Computed values

- calcium tin fluoride (Ca3SnF2) (space group Cmcm, no. 63): DFT-LDA calculated minimum direct band gap 0.971 eV
- Ca-Sc-Cu-Pb compound CaScCu2Pb2 (space group P-3m1, no. 164): GGA-PBEsol lowest zone-centre optic mode frequency (negative when imaginary) 56.03 cm-1
- ordered AlP0.125As0.875 (space group R3m, no. 160): r2SCAN meta-GGA density 3.545 g cm⁻³, average nearest-neighbour interatomic distance 2.440 Å, cell parameter a 3.997 Å, length of lattice vector c 78.33 Å, average distance from the Al site to its 4 nearest neighbors 2.448 Å
- lead chromium fluoride (PbCrF6) (space group R-3, no. 148), at the lattice parameters of PbMoF6: r2SCAN meta-GGA (remark: doubtful: it relaxed to a cell whose proportions differ from the given one's by over 8%) net magnetic moment μ 0.25 Bohr magnetons per atom
- ordered InAs0.25P0.75 (space group Pm-3m, no. 221): HSE06 hybrid DFT density of states within about 0.4 eV of the Fermi energy 0.366 states/eV per atom, mixing energy relative to InP and InAs in the Fm-3m structure 10.68 meV per atom
- SrAu2MgSn (space group I-4m2): GGA-PBEsol lowest zone-centre optic mode frequency (negative when imaginary) 53.82 cm-1, phonon-limited basal-plane resistivity at 300 K 23.32 micro-ohm cm, c-axis resistivity due to electron-phonon scattering at 300 K 24.73 micro-ohm cm, e-ph coupling constant 0.468, electronic mean free path at T = 300 K 6.234 nm
- cesium silver hydride (CsAgH3) (space group I4/mmm, no. 139): GGA-PBEsol calculated band gap Eg 1.48 eV
- calcium phosphide (CaP4) (space group P21/c, no. 14): HLE16 reciprocal of the direction-averaged inverse hole effective mass 0.676 m_0
- rutile-type MgH2: r2SCAN meta-GGA mean atomic volume 10.0 A^3/atom [measured: volume 10.27 Å³/atom (diffraction)]
- TaAsP (space group P-1): GGA-PBEsol mean atomic volume 16.7 A^3/atom
- silver tin gallium fluoride (AgSnGaF6) (space group P3, no. 143), +3% biaxial strain parallel to (0001), zero out-of-plane strain: GGA-PBEsol static dielectric constant 18.5
- ordered Zn0.5Cd0.5P2 (space group Pc, no. 7), shear strain of +4.5% between the [010] and [001] directions: vdW-DF-cx calculated minimum direct band gap 1.679 eV
- YAuOSe (space group Cmme, no. 67): HSE03 calculated minimum direct band gap 1.180 eV
- Ti6Al2N (space group Fm-3m): DFT-LDA density of states within about 0.2 eV of the Fermi energy 1.316 states/eV per atom
- Ba2Sc2Ag2SeS5 (space group Cm): r2SCAN meta-GGA calculated minimum direct band gap 0.945 eV
- silver gallium selenide (AgGaSe2) (space group P-4m2, no. 115), +0.8% uniaxial deformation along [110]: GW (G0W0 from r²SCAN) calculated band gap Eg 0.83 eV [measured: unstrained AgGaSe2 (chalcopyrite, I-42d): band gap 1.83 eV (300 K)]
- magnesium titanium nitride (MgTiN2) (space group I41/amd, no. 141): DFT-LDA mean atomic volume 9.3 A^3/atom
- As2Te2Se (space group Immm, no. 71): DFT-LDA calculated band gap Eg 0.00 eV [measured: As2Te2Se (amorphous): optical gap 1.2 eV (absorption gap extrapolated to 0 K)]
- BaMg2O3 (space group Immm): WC mean atomic volume 13.4 A^3/atom
- Nb-W-Mo compound NbW2Mo (space group Fm-3m, no. 225): rev-vdW-DF2 mean atomic volume 16.2 A^3/atom
- BeZn5Se6 (space group P3m1): GGA-PBEsol mean atomic volume 21.5 A^3/atom
- MgCdGe2Bi3As (space group P1, no. 1): DFT-LDA mean atomic volume 30.4 A^3/atom
- Sc4SnC2Sb (space group P-6m2, no. 187): HSE06 hybrid DFT density of states within about 0.2 eV of the Fermi energy 0.286 states/eV per atom, GH 64.68 GPa, Young's modulus E in the Hill approximation 161.0 GPa, elastic stiffness c11 196.3 GPa, elastic stiffness c12 68.31 GPa, elastic stiffness c13 55.09 GPa
- Ti-Al compound TiAl2 (space group Cmmm, no. 65), biaxially strained by -3% in the (100) plane: HSE03 calculated band gap Eg 0.00 eV
- Mg2ScWS3O3 (space group P1, no. 1): OFR2 (remark: doubtful: a missing or small moment may come from starting with too little spin, or none) density of states within about 0.2 eV of the Fermi energy 0.330 states/eV per atom
- In2AlP2Sb (space group P3m1, no. 156): PET-MAD-S 1.6 (machine-learned potential) ΔEf -0.35 eV/atom
- Sc-Y-Ag compound ScY3Ag2 (space group P4/mmm, no. 123): GGA-PBEsol bulk modulus B0 62 GPa
- ordered Ta1.5Nb0.5WRu (space group Pmm2, no. 25): HSE06 hybrid DFT (remark: doubtful: it includes the strain energy of another functional's geometry) ΔEf -0.38 eV/atom
- MoSiB4 (space group P6/mmm), on the lattice of MoAlB4: r2SCAN meta-GGA average nearest-neighbour interatomic distance 1.944 Å, average distance from the Si site to its 12 nearest neighbors 2.388 Å
- ScBi2SbS6 (space group P1, no. 1): r2SCAN meta-GGA static dielectric constant 30.4
- C (space group Fd-3m, no. 227), biaxially strained by -1.2% in the (110) plane: r2SCAN meta-GGA density 3.607 g cm⁻³, average nearest-neighbour interatomic distance 1.525 Å, shortest C–neighbor distance in the first coordination shell 1.525 Å, longest C–neighbour distance in the first coordination sphere 1.538 Å, lattice strain perpendicular to the (110) planes 0.164 % [measured: unstrained C (diamond, Fd-3m): density 3.513 g/cm³ (293 K, gem quality)]
- ordered ZnS0.25Se0.25Te0.5 (space group Cm, no. 8): GGA-PBEsol lowest zone-centre optic mode frequency (negative when imaginary) 46.72 cm-1